DFT results

Crystal	Symmetry	System	Theory	Remark	Result	expt.
monoclinic TiGeN2O	Cc, no. 9	-	r²SCAN	-	harmonic mean of the directional hole effective masses 1.929 m0	-
orthorhombic In4HgSe3	Pmn21, no. 31	-	r²SCAN	-	DOS near EF (about ±0.4 eV) 0.068 states/eV per atom	-
orthorhombic YScAl2O6	Pmn21, no. 31	-	HSE06	-	Hill shear modulus 126.3 GPa; E_Hill 317.7 GPa; mixing enthalpy with respect to Pnma ScAlO3 and Pnma YAlO3 14.43 meV atom⁻¹; Poisson's ratio (Hill) 0.258; longitudinal wave velocity of the polycrystalline aggregate 8.938 km s⁻¹; transverse sound velocity vt of the polycrystalline aggregate 5.103 km s⁻¹	-
orthorhombic Rh3Co4Ti	Pmm2, no. 25	-	MS0	doubtful: it includes the strain energy of another functional's geometry	E_form -0.16 eV atom⁻¹	-
VMoPt4Si6	Pm	neutral Si vacancy (site 4 of 6), 24-atom cell	r²SCAN	-	DOS near EF (about ±0.4 eV) 0.393 states/eV per atom	-
tetragonal CaAg4P2	P42/mnm, no. 136	(001) surface, film thickness 8.2 Å	r²SCAN	-	specific surface energy 0.77 J/m²	-
α-SnSe	Pnma	sheet, 1 layer	LDA	-	IP 4.75 eV	SnSe (orthorhombic (GeS-type, Pnma)): ionisation energy 4.92 eV ((100) face, XPS secondary cut-off)
hexagonal Zr6CuAs2	P-62m, no. 189	(10-10) surface, film thickness 6.4 Å	r²SCAN	-	DOS near EF (about ±0.2 eV) 1.385 states/eV per atom	-
monoclinic CsHgFCl2	P21/m, no. 11	(010) surface, film thickness 11.2 Å	MS-B86bl	doubtful: it includes the strain energy of another functional's geometry	specific surface energy 0.03 J/m²	-
orthorhombic CdSn2S3	Imm2, no. 44	atomically thin sheet, layer number N = 1	N12-SX	-	calculated bandgap energy 1.78 eV	-
Al4NPAs2	I-42m	-	HSE06	-	K0 103 GPa	-
Ta2WSnS8	P1	-	SOGGA11	-	DOS near EF (about ±0.4 eV) 0.377 states/eV per atom	-
HfPt2	I4/mmm	-	PET-OMAD-S (machine-learned potential)	-	volume 16.8 Å3/atom	-
MnHgC4N4Se4	I-4	Si substituting for C, 1 in 8	GGA-PBEsol	-	net spin magnetisation per cell 10 μB; max. atomic spin moment ms 3.902 μB	-
CuSn2	-	(001) slab, approximately 12 Å thick, with Sb on the outermost Sn sites	GGA-PBEsol	doubtful	DOS near EF (about ±0.2 eV) 0.293 states/eV per atom	-
Y10Ga3Sb3	P-62m	neutral Ga interstitial, 32-atom cell, from the pure elements	MACE-MPA-0 (machine-learned potential)	-	ΔEf -0.40 eV	-
cubic UAs	Pm-3m, no. 221	(110) surface, film thickness 12.2 Å	LDA	-	total magnetic moment per atom 1.24 Bohr magnetons per atom	-
trigonal ZrTi3V8	P3m1, no. 156	-	optPBE-vdW	-	DOS near EF (about ±0.4 eV) 1.760 states/eV per atom	-
SrCaCu2P2	P-3m1	(11-20) surface, 6.0 Å film	N12	-	E_vac − E_CBM 3.01 eV	-
tetragonal CaRh2GaGe	I4mm, no. 107	(100) surface, film thickness 8.3 Å	GGA-PBEsol	-	calculated bandgap energy 0.00 eV	-
tetragonal TaNi14Zn	P4/mmm, no. 123	neutral antisite Zn on the Ni sublattice (site 5 of 5), 32-atom supercell, referenced to the pure elements	MACE-MPA-0 (machine-learned potential)	-	ΔEf -0.19 eV	-
monoclinic Cu2AlBS4	C2, no. 5	-	rMS-RPBEl	-	median photon energy hν for optical transitions 6.366 eV	-
tetragonal Pt5Al	P4/mmm, no. 123	(101) surface, film thickness 10.8 Å	LDA+SOC	-	DOS near EF (about ±0.2 eV) 0.899 states/eV per atom	-
tetragonal Cs2TcBr4I2	I4/mmm, no. 139	(101) surface, film thickness 12.4 Å	MS-PBEl	-	DOS near EF (about ±0.2 eV) 1.557 states/eV per atom	-
monoclinic Ca3EuBi2Sb4	Cm, no. 8	-	GGA-PBEsol	-	mass per unit volume 6.608 g cm⁻³; average nearest-neighbor distance 3.181 Å; lattice constant a 9.850 Å; lattice parameter b 7.678 Å; lattice constant c 8.724 Å; conventional unit cell angle β 116.3 degrees	-
monoclinic PdNb2TeSe5	Cm, no. 8	-	r2SCAN+rVV10	-	DOS near EF (about ±0.4 eV) 0.184 states/eV per atom; mixing enthalpy with respect to C2/m PdNb2Se6 and C2/m PdNb2Te6 -4.472 meV atom⁻¹	-
rhombohedral Li4RuH6	R-3c, no. 167	neutral Li-site vacancy (8-fold site), 44-atom host supercell	r²SCAN	-	net spin magnetisation per cell 1 μB; max. atomic spin moment ms 0.271 μB	-
Ag2HgBr4	I-42m	(101) surface, 5.4 Å film	r²SCAN	-	E_vac − E_CBM 4.21 eV	-
half-Heusler TiPtGe	F-43m	Lu substituting for Pt, 12.5% Lu	HSE06	doubtful: the cells may differ in a second way, such as a distortion that only some of them made, so their differences needn't come from the stated change	calculated max. energy gap near EF 0.420 eV; calculated highest occupied to lowest unoccupied eigenvalue gap 0.420 eV; max. atomic spin moment ms 1.249 μB	-
trigonal TiNb3C2As2	P3m1, no. 156	-	PET-MAD-S 1.6 (machine-learned potential)	-	K0 180 GPa	-
CaPd2InGa	-	(100) slab, slab thickness of about 9 Å, indexed in the ordered cell, Ga atoms nearest the surface replaced with Sn	HSE12	-	work function φ 4.01 eV	-
orthorhombic Mg3HgTe2Se2	Cmm2, no. 35	-	mBEEF	doubtful	harmonic mean of the directional hole effective masses 0.361 m0	-